ZnPbO2 (space group P4mm), freestanding sheet, 2 layers thick by r2SCAN+rVV10 => cleavage energy Ecl 0.41 J m⁻²
PbSiC2 (space group R3m), Bi incorporated on the Pb sublattice, 25% Bi-doped, at a (0001) biaxial strain of -1% (ordered structure's axes) by DFT (PBE) => unit-cell parameter a 3.384 Å, lattice parameter c 17.42 Å, average distance from the dopant site to its 4 nearest neighbors 2.285 Å, volume change per atom 2.015 %
AlP (space group Imm2), neutral vacant P site, biaxial ε∥ = -1% on (110), 32 atoms/cell by PBEsol+D3(BJ) => net μ_spin per cell 1 μB, maximum atom-resolved spin moment 0.076 μB
ZnCd2STe2 (space group Imm2), (010) facet, 6.5 Å thick by DFT-LDA => conduction band minimum below the vacuum level 4.36 eV
hexagonal FeGe (space group P6/mmm) by DFT (PBE) => unit-cell parameter a 4.969 Å, lattice parameter c 4.059 Å, calculated density 7.374 g/cm^3, mean NN distance 2.485 Å, separation of the closest pair of atoms 2.485 Å; vs observed: a = 4.983, c = 4.049 Å (B35 (CoSn-type) kagome, above CDW transition, single crystal, 150 K, synchrotron single-crystal XRD)
TaNbVN3 (space group P3m1), neutral Nb-on-V antisite, 24-atom cell, from the pure elements by PET-OMat-S (machine-learned potential) => formation energy 0.00 eV
α-quartz GeO2 (space group P3221), Al incorporated on the Ge sublattice, x_Al = 11.1% by PBE+D3 => net μ_spin per cell 1 μB, maximum atom-resolved spin moment 0.256 μB
BiSbSe2Te (space group R3m) by r2SCAN+rVV10 => theoretical band gap 0.76 eV; vs observed: BiSbSe2Te (tetradymite solid solution, R-3m): band gap = 0.3 eV (77 K, scanning tunneling spectroscopy)
CdO (space group P42/mnm) by r2SCAN meta-GGA => mean atomic volume 17.0 A^3/atom; vs observed: CdO (Fm-3m): volume = 12.95 Å³/atom (diffraction)
GeSnO4 (space group Cmmm), (010) surface, 6.6 Å film by HSE06@PBE => theoretical minimum direct band gap 2.881 eV
As2Se3, freestanding sheet by DFT (PBEsol) => electron band mass 0.90 m0
Ag2BrI (space group R3m) by PET-MAD-S 1.6+D3(BJ) (machine-learned potential) => mean atomic volume 32.2 A^3/atom
CuCoGeSi (space group Pmn21), (010) facet, 11.3 Å thick by SevenNet-0 (machine-learned potential) => surface energy γ 1.18 J m⁻²
orthorhombic Sr2Si (space group Pnma) by HSEsol => theoretical band gap 0.78 eV
TiGeO4 (space group Cmmm), (010) facet, 6.4 Å thick by HSE06 hybrid DFT => ionization potential (IP) 8.99 eV
rock-salt InN (space group Fm-3m) by DFT (PBEsol) => VRH Poisson's ratio 0.255, longitudinal sound velocity vl (polycrystalline) 6.110 km/s, transverse wave speed cT in a polycrystalline solid 3.502 km/s, Debye temperature from elastic wave velocities 498.4 K; vs observed: InN (P63mc): Debye temperature = 660 K (calorimetric, fit over narrow temperature range, heat capacity Debye fit)
gamma-Ni, (110) facet, 13.5 Å thick by DFT (PBEsol) => density of states within about 0.2 eV of the Fermi energy 1.728 states/eV per atom, spin polarization near the Fermi level -79.83 %, maximum atom-resolved spin moment 0.776 μB
AlIn5As4P2 (space group Pmm2) by DFT (PBEsol) => Voigt–Reuss–Hill shear modulus 30.34 GPa, VRH-averaged elastic modulus E 78.24 GPa, Γ-point frequency of the computational cell's topmost phonon branch 365.4 cm^-1, ΔE_mix vs. Pmm2 In5AlP6 and Pmm2 In5AlAs6 4.735 meV atom⁻¹, VRH Poisson's ratio 0.290, Vickers hardness HV from an empirical formula 4.581 GPa
TiO2 (space group P6222), (10-11) facet, 7.8 Å thick by r2SCAN meta-GGA => conduction band minimum below the vacuum level 4.40 eV; vs observed: TiO2 (phase not stated): electron affinity = 4 eV
NiPdSi2 (space group P21), (100) surface, 9.0 Å film by r2SCAN meta-GGA => workfunction 4.99 eV
ZrCo2Si2 (space group I4/mmm), neutral vacant Zr site, pure-element reservoirs, 25-atom supercell by MACE-MPA-0 (machine-learned potential) => formation energy 4.15 eV
IrRu (space group R-3m), (11-20) facet, 6.7 Å thick by DFT (PBEsol) => workfunction 4.57 eV
SnHfSiGeO8 (space group I-4m2), neutral H interstitial, pure-element reservoirs, 24-atom supercell by DFT-LDA (remark: doubtful: it includes the strain energy of another functional's geometry) => formation energy 0.86 eV
Bi2YSbS6 (space group Cm), freestanding sheet, 1-layer-thick film by r2SCAN+rVV10 => theoretical minimum direct band gap 1.829 eV
MgCaH4 (space group P21/m) by DFT (PBE) => theoretical minimum direct band gap 3.145 eV
Cu2MoTi (space group Pmn21) by PET-OMat-S (machine-learned potential) => mean atomic volume 14.0 A^3/atom
Zn2BeSSe2 (space group P3m1), (11-20) facet, 5.7 Å thick by SevenNet-0 (machine-learned potential) => surface energy γ 0.24 J m⁻²
Mg2CaAs2 (space group P-3m1), Si incorporated on the As sublattice, substituted fraction x = 1/12 by SCAN (remark: doubtful) => net μ_spin per cell 0.222 μB, maximum atom-resolved spin moment 0.026 μB
cubic HgTe (space group F-43m) by Stillinger-Weber (force field) => mean atomic volume 33.7 A^3/atom; vs observed: volume = 33.85 Å³/atom (diffraction)
AlInMgO4 (space group R3m), Au incorporated on the Mg sublattice, substituted fraction x = 1/4 by HSE06@PBE (remark: doubtful) => theoretical widest gap in the density of states around EF 1.626 eV
SbNbTe4 (space group Pmn21), freestanding sheet, 1-layer-thick film by DFT-LDA => theoretical band gap 0.00 eV
NbTaC2 (space group P-6m2), (11-20) facet, 3.7 Å thick by DFT (PBEsol) => surface energy γ 2.36 J m⁻²